DFT results

Calculations on neutral Cu at an interstitial site in W3TaS7Se in No. 6 (24-atom cell, chemical potentials of the pure elements) with HSE06+D3(BJ) (remark: doubtful: it includes the strain energy of another functional's geometry) yield an E_form of -0.46 eV. Calculations on spinel Ga2ZnO4 with DFT (r2SCAN) yield a calculated band-gap energy of 3.18 eV. Calculations on a neutral Ni-on-Cu antisite (next to 8 Al, 5 Cu and 1 Ni) in Al6Cu3Ni2Pt in No. 99 (48-site supercell) with DFT (PBEsol) yield a density of states within about 0.4 eV of the Fermi energy of 0.263 states/eV per atom. With PET-OMat-S (machine-learned potential), we obtain for YbPb3 in Pm-3m a cell volume per atom of 29.1 A^3/atom. As measured, it has a volume of 28.82 Å³/atom (diffraction). Calculations on Ni3PdPtFe5 in No. 38 with EAM (force field) (remark: without LO-TO splitting) yield a maximum zone-center phonon frequency (no LO-TO splitting) of 274 cm⁻¹. Calculations on neutral O at an interstitial site in ordered InAs0.4Sb0.6 in No. 12 (30-site supercell) with OFR2 yield a density of states within about 0.4 eV of the Fermi energy of 0.441 states/eV per atom. Calculations on a (010) slab of ZrKSe2F in No. 11 (film thickness 5.7 Å) with DFT (r2SCAN) yield an E_surf of 0.60 J m-2. Calculations on a Sb-for-Mo substitution in A15 Mo3Ge (1 of 24 replaced) with DFT (r2SCAN) yield a length of lattice vector a of 4.962 Å, a mean dopant–neighbour distance over the 14 closest atoms of 2.935 Å and a change in cell volume per atom of 1.700 %. Calculations on a (11-20) slab of AgCl in No. 160 (film thickness 6.3 Å) with HSE12 yield an IP of 7.66 eV. As measured, AgCl (Fm-3m) has an ionisation energy of 6 eV (photoemission threshold). Calculations on a Se-for-Te substitution (site 3 of 4) in Hg5CdS2Te4 in No. 156 (1 of 12 replaced) with DFT (LDA) (remark: doubtful: it includes the strain energy of another functional's geometry) yield a ΔE_sub of -0.38 eV. Calculations on a neutral Mg vacancy defect (site 1 of 2) in LaMg2 in No. 194 (supercell size: 36 atoms, chemical potential limit: La-rich) with DFT (LDA) (remark: doubtful: it includes the strain energy of another functional's geometry) yield an E_form of 1.19 eV. With MACE-MPA-0 (machine-learned potential), we obtain for the (100) surface of Mg5Sc3 in I4/mmm (5.0 Å film) an E_surf of 0.87 J m-2. Calculations on a (010) slab of BiIn2Te in No. 63 (film thickness 8.9 Å) with hybrid DFT (HSE06) (remark: doubtful) yield a density of states within about 0.2 eV of the Fermi energy of 0.323 states/eV per atom. Calculations on the (100) surface of U2W in I4/mmm (6.8 Å film) with hybrid DFT (HSE06) yield a calculated band-gap energy of 0.00 eV. Calculations on Ni5AlSe2 in I4/mmm with r2SCAN+D3(BJ) yield a density of states within about 0.2 eV of the Fermi energy of 0.502 states/eV per atom. Calculations on a (100) slab of AuCo2Zr2 in No. 127 (film thickness 6.9 Å) with r2SCAN+rVV10 (remark: doubtful: it includes the strain energy of another functional's geometry) yield an E_surf of 2.31 J m-2. With r2SCAN+rVV10, we obtain for a neutral Br vacancy defect (site 1 of 2) in AuRb4Br3 in No. 65 (32-atom cell, chemical potentials of the pure elements) an E_form of 4.51 eV. With DFT (PBEsol), we obtain for Se substituting for Te (next to 4 Cd) in Cd3HgTe4 in Amm2 (1 in 16) a ΔE_sub of -0.29 eV. With PBEsol+DMFT, we obtain for Cu3InO6 in C2/m a largest paramagnetic-state d-shell local moment at long times of 0.434 μB and an instantaneous d-shell moment (maximum over sites) of 1.023 μB. With HSE12, we obtain for Sc3ZnO in Pm-3m a density of states within about 0.4 eV of the Fermi energy of 0.328 states/eV per atom. Calculations on In4CuLiP2S4 in No. 31 with PET-OMat-S (machine-learned potential) yield a bulk modulus of 52 GPa. With DFT (r2SCAN), we obtain for a B-for-N substitution in PtCr3N in No. 221 (1 of 8 replaced) a density of states within about 0.4 eV of the Fermi energy of 0.871 states/eV per atom, a spin polarization around the Fermi energy of 57.01 % and a max. atomic spin moment m_s of 2.086 μB. With DFT (r2SCAN), we obtain for AgTeCl5F in I4mm a density of states within about 0.4 eV of the Fermi energy of 0.156 states/eV per atom. With DFT (PBEsol), we obtain for a (010) slab of NbHf3CN2 in No. 44 (film thickness 11.3 Å) a density of states within about 0.2 eV of the Fermi energy of 0.485 states/eV per atom. Calculations on an In-for-Au substitution (site 1 of 3) in AlAu3Y4 in No. 25 (1 of 12 replaced) with hybrid DFT (HSE06) yield a density of states within about 0.4 eV of the Fermi energy of 0.620 states/eV per atom. Calculations on a neutral C interstitial in W3Ge in Pm-3n (32-atom cell, W-rich) with DFT (r2SCAN) yield an E_form of 3.83 eV. With DFT (r2SCAN), we obtain for Ag5Cu3Ti in No. 44 an enthalpy of formation of 0.16 eV/atom. Calculations on Zn substituting for Si in V3Si in C2 (1 in 8) with DFT (r2SCAN) yield a ΔE_sub of 2.42 eV. With PBEsol+SOC, we obtain for cinnabar (HgS) a calculated largest energy gap near the Fermi level of 1.311 eV and a calculated HOMO-LUMO energy gap ΔE_HL of 1.311 eV. Experimentally, it has a band gap of 2.1 eV (red form). With DFT (LDA), we obtain for an Al-for-Sn substitution (site 2 of 2) in ordered Sn0.375Si0.625 in No. 115 (1 of 12 replaced) (remark: doubtful: it includes the strain energy of another functional's geometry) a ΔE_sub of 0.13 eV. Calculations on a Mg-for-Hf substitution in HfSe3 in No. 11 (1 of 8 replaced) with rVV10 yield a ΔE_sub of 2.70 eV. Calculations on a (110) slab of GaCuY2 in No. 123 (film thickness 4.9 Å) with DFT (r2SCAN) yield a WF of 3.29 eV.